Simulation summary

- SrMg4Y3 (space group #123), Cd dopant on a Mg site (CdMg), 1-in-16 replacement: GGA-PBEsol density of states within about 0.4 eV of the Fermi level 1.005 states/eV per atom
- KGaTe2 (space group I-42d): PBEsol+D3(BJ) (remark: doubtful: it relaxed to a cell whose proportions differ from the given one's by over 8%) volume 32.5 Å³ per atom
- ZrIrCo (space group #74): PBEsol+DMFT largest lasting moment of a d shell in the paramagnet 0.313 μB, largest instantaneous moment of a d shell 1.512 μB, mass enhancement of the quasiparticles 1.309
- Pd5Au2Cu (space group #55), Ni dopant on a Pd site (NiPd) (site 3 of 3), 1-in-20 replacement: SevenNet-0 (machine-learned potential) substitution energy 0.27 eV
- Ag3O4 (space group #14), (010) face, slab thickness = 4.6 Å: r²SCAN surface energy 1.13 J/m²
- HfZrAg (space group #107): MACE-MPA-0 (machine-learned potential) lowest optical phonon at the zone centre (negative if imaginary) 104.5 cm⁻¹
- Ni3Ag6InSb (space group #8): HSEsol theoretical band gap 0.00 eV
- GeC (space group P-6m2), (11-20) surface, 6.4 Å film: GGA-PBEsol work function 4.73 eV
- LaSe2 (space group #14), (001) face, slab thickness = 16.8 Å: DFT-LDA theoretical smallest direct gap 0.776 eV
- PdNiSb (space group #216), Si dopant on a Sb site (SiSb), 1-in-8 replacement: HISS density of states within about 0.4 eV of the Fermi level 0.427 states/eV per atom
- ordered Mg0.5Zn0.5O, (001)-oriented film, ~12 Å thick ({110} of the parent cubic lattice): GGA-PBEsol theoretical smallest direct gap 1.236 eV
- In2Te5 (space group #12), 2D slab, 4 layers thick: rVV10 ionization energy 5.06 eV
- Y3Ir2Pd (space group #65), neutral Ir vacancy (VIr), 24-site supercell: optB88-vdW density of states within about 0.4 eV of the Fermi level 0.508 states/eV per atom
- ordered Hg0.75Zn0.25Te (space group #121), (100) face, slab thickness = 6.4 Å: r2SCAN+D3(BJ)-ATM (remark: doubtful: the cells may differ in a second way, such as a distortion that only some of them made, so their differences needn't come from the stated change) theoretical band gap 1.41 eV
- Fe3Pt2Ni5 (space group #10): TASK theoretical band gap 0.00 eV
- FePd9Ag2 (space group #123), neutral Ag vacancy (VAg), 24-atom supercell, referenced to the pure elements: GGA-PBEsol formation energy 1.64 eV
- PbO (space group #62), 2D slab, 1-layer: BEEF-vdW theoretical smallest direct gap 2.599 eV; vs experiment: bulk PbO (P4/nmm): smallest direct gap 2.84 eV (300 K, optical absorption)
- NaGaCl4 (space group #19): N12-SX theoretical widest gap near the Fermi level 6.007 eV, theoretical gap between filled and empty levels 6.007 eV
- Pd2Te3 (space group #166), (11-20) face, slab thickness = 6.0 Å: HSE work function 4.90 eV
- Cd2ZnHg3S3Se3 (space group Cm): r²SCAN (remark: doubtful: the k-mesh, or the interpolation on it, may be too coarse) median energy of the optical transitions 4.353 eV
- Li3LaAs2 (space group #164), (10-10) face, slab thickness = 18.7 Å: r²SCAN surface energy 1.15 J/m²
- CrIr3 (space group Pm-3m): r²SCAN largest spin moment on one atom 2.344 μB
- TaNb5Ru6 (space group #71), (001) face, slab thickness = 12.6 Å: r2SCAN+SOC (remark: doubtful: it includes the strain energy of another functional's geometry) surface energy 2.67 J/m²
- BaSi (space group #62), (010) face, slab thickness = 10.2 Å: GGA-PBEsol work function 2.58 eV
- HfSn3S4Se4 (space group P1), Cl substituting for S (site 1 of 3), 1 in 12: r2SCAN+D3(BJ) theoretical widest gap near the Fermi level 0.683 eV, theoretical gap between filled and empty levels 0.000 eV
- KNa2VSe4 (space group I-42m), (100) surface, 11.2 Å film: BEEF-vdW (remark: doubtful: it includes the strain energy of another functional's geometry) surface energy 0.25 J/m²
- chalcopyrite AgAlTe2, Ga dopant on an Al site (GaAl), 1-in-8 replacement: GGA-PBEsol substitution energy 0.29 eV
- SrAg2S2 (space group #70), K dopant on a Sr site (KSr), 1-in-6 replacement: HSE theoretical widest gap near the Fermi level 2.754 eV, theoretical gap between filled and empty levels 0.000 eV
- MoSTe (space group #59), 2D slab, 2 layers thick: rVV10 electron affinity 4.26 eV
- Cd4MnSe4Te (space group #82), neutral Se vacancy (VSe), 30-atom supercell, referenced to the pure elements: r2SCAN+rVV10 (remark: doubtful: it includes the strain energy of another functional's geometry) formation energy 3.34 eV
- MgCo4Ga3 (space group #166), Si dopant on a Ga site (SiGa) (8-fold site), 1-in-12 replacement: GGA-PBEsol density of states within about 0.4 eV of the Fermi level 0.490 states/eV per atom
- KGaPo2 (space group #140), (101) face, slab thickness = 8.2 Å: GGA-PBEsol ionization energy 4.39 eV